Computed values

We ran DFT-r2SCAN on strontium tantalum hydride (SrTaH7) in P21/m, No. 11 and found that its calculated min. direct gap is 1.936 eV.
When K2NiH4 in I4/mmm (on the lattice of Rb2NiH4) is calculated with PET-OMat-S (machine-learned potential), the bulk modulus K is 8 GPa.
When CoNiFeCu in Pmm2 (+1.5% biaxial strain in the (001) plane) is calculated with DFT-r2SCAN, the magnetic moment per atom is 1.3 μB per atom.
When PbZr5C3Ge3 in P3m1, No. 156 is calculated with DFT-PBEsol, the formation enthalpy is -0.1 eV per atom.
We ran DFT-HSE06 on RhNi4Al5 intermetallic in P3m1, No. 156 (at 2 gigapascals) and found that its density of states N(E) averaged over approximately E_F ± 0.2 eV is 0.359 states/eV per atom.
We ran DFT (LDA) on AgCrF5 in Immm (spins ferromagnetic) and found that its spin polarisation of the electronic states near the Fermi level is 90.35 % and its largest atomic spin magnetic moment is 1.899 μ_B.
When strontium lead oxide (Sr2PbO4) in I4/mmm, No. 139 is calculated with DFT-r2SCAN, the calculated min. direct gap is 2.221 eV. Measurements on Sr2PbO4 (orthorhombic Pbam) find a band gap of 1.75 eV (powder, 300 K, UV-Vis diffuse reflectance).
When MoOBr2 in C2/m, No. 12 (at 2 gigapascals) is calculated with PBEsol+DMFT, the maximum PM-phase persistent d-shell moment is 0.238 μ_B, the max. instantaneous d moment is 1.717 μ_B and the ratio of the quasiparticle effective mass to the band mass is 1.253.
When hafnium zirconium boride (HfZrB) in P21/m, No. 11 (ordered P21/m structure with 64% unlike-atom pairs) is calculated with PET-OMAD-S (machine-learned potential), the bulk modulus K is 121 GPa.
We ran PET-OMat-S (machine-learned potential) on InAl2GaP3Sb in Ima2, No. 46 and found that its formation enthalpy is -0.3 eV per atom.
We ran DSH on potassium uranium oxide (K2UO4) in I4/mmm, No. 139 and found that its calculated electronic band gap is 6.2 eV.
When Li2KAsI6 in R-3, No. 148 is calculated with DFT-HSE06, the calculated electronic band gap is 3.4 eV.